Simulation summary

rev-vdW-DF2 run on ZrTi2NbN4 (space group P2/m) finished: volume = 10.5 Å³ per atom
SevenNet-l3i5 (machine-learned potential) run on Y3TiN4 (space group Pm-3m) finished: volume = 13.6 Å³ per atom
optB86b-vdW run on GaRu3C (space group Pm-3m) finished: volume = 12.8 Å³ per atom
DFT-r2SCAN run on β-NaS, (0001) in-plane biaxial strain of +1% finished: volume = 22.1 Å³ per atom [measured: unstrained NaS (R-3m): volume 26.23 Å³/atom (diffraction)]
PET-OMat-S (machine-learned potential) run on In3GaAs2Sb2 (space group Cm) finished: volume = 31.4 Å³ per atom
DFT-PBEsol run on Sb2Te (space group Cmce), at 6 GPa finished: volume = 26.3 Å³ per atom
PET-OMat-S (machine-learned potential) run on tetragonal chalcocite (Cu2S), +0.5% axial strain in the [110] direction finished: volume = 14.8 Å³ per atom [measured: unstrained Cu2S (P43212): volume 15.02 Å³/atom (diffraction)]
PET-OMat-S (machine-learned potential) run on Fe2Ru3Ni3 (space group Pmmm), +2.4% axial strain in the [010] direction finished: volume = 12.3 Å³ per atom
PET-OMat-S (machine-learned potential) run on CdSb (space group F-43m) finished: volume = 35.1 Å³ per atom [measured: CdSb (Pbca): volume 28.46 Å³/atom (diffraction)]
PBE+D3(BJ) run on TaSe2 (space group C2/m) finished: volume = 21.0 Å³ per atom [measured: TaSe2 (P63/mmc): volume 21.58 Å³/atom (diffraction)]
MACE-MPA-0 (machine-learned potential) run on Ga3AlB2N6 (space group Cm), at p = 2.5 GPa finished: volume = 9.4 Å³ per atom
AM05 run on cubic V3Si, (111) in-plane biaxial strain of -1% finished: volume = 12.4 Å³ per atom [measured: unstrained V3Si (Pm-3n): volume 13.24 Å³/atom (diffraction)]
PET-OMat-S (machine-learned potential) run on SnGeSc2Sb2S8 (space group C222), (001) in-plane biaxial strain of +1.5% finished: volume = 23.6 Å³ per atom
PET-OMat-S (machine-learned potential) run on WN (space group P6_3mc) finished: volume = 10.2 Å³ per atom [measured: WN (P-6m2): volume 10.23 Å³/atom (diffraction)]
DFT (LDA) run on TiAgAl2 (space group P4/mmm), at p = 3 GPa finished: volume = 14.9 Å³ per atom
PET-MAD-S 1.6 (machine-learned potential) run on ordered W0.5Mo0.5Se3 (space group P4/mmm) finished: volume = 29.3 Å³ per atom
PBE+D3 run on AlB5N6 (space group Amm2) finished: volume = 10.1 Å³ per atom
DFT-PBEsol run on Pd3Al (space group Pm-3m) finished: volume = 14.2 Å³ per atom
PET-OMat-S (machine-learned potential) run on CsB2C6 (space group Amm2), -1.6% axial strain in the [010] direction finished: volume = 15.7 Å³ per atom
PET-OMat-S (machine-learned potential) run on Zr2InC MAX phase (space group P6_3/mmc), -3% axial strain in the [0001] direction finished: volume = 18.2 Å³ per atom
DFT-PBEsol run on Mg14AgSb (space group P-6m2), -1% axial strain in the [0001] direction finished: volume = 21.6 Å³ per atom
DFT-r2SCAN run on ordered InP0.375As0.625 (space group Pm), Pm-ordered, unlike-pair fraction 33% finished: volume = 27.4 Å³ per atom
DFT-r2SCAN run on simple cubic Si finished: volume = 16.0 Å³ per atom [measured: Si (Fd-3m): volume 20.02 Å³/atom (298 K, diffraction)]
GFN1-xTB (tight binding) run on PbSi3C2Ge2 (space group Pmm2) finished: volume = 18.8 Å³ per atom
rev-vdW-DF2 run on ordered Ge0.2Si0.8C (space group R3m), at p = 6 GPa finished: volume = 10.4 Å³ per atom
rev-vdW-DF2 run on rock-salt LiCl (space group Fm-3m) finished: volume = 16.7 Å³ per atom [measured: volume 17.00 Å³/atom (diffraction)]
MACE-MPA-0 (machine-learned potential) run on In4GaN3As2 (space group R3m) finished: volume = 19.9 Å³ per atom
DFT (LDA) run on HgBr (space group P6_3mc) finished: volume = 28.8 Å³ per atom [measured: HgBr (I4/mmm): volume 30.00 Å³/atom (diffraction)]
PET-MAD-S 1.6 (machine-learned potential) run on PbCdF4 (space group P4/mmm) finished: volume = 15.0 Å³ per atom
DFT-PBEsol run on CuAlMo2S8 (space group P2) finished: volume = 16.8 Å³ per atom
PW91 run on β-Si3N4, initialized in the P63 phase finished: volume = 10.7 Å³ per atom [measured: volume 10.39 Å³/atom (150 K, diffraction)]
DFT (LDA) run on TaHfCN (space group R3m) finished: volume = 11.1 Å³ per atom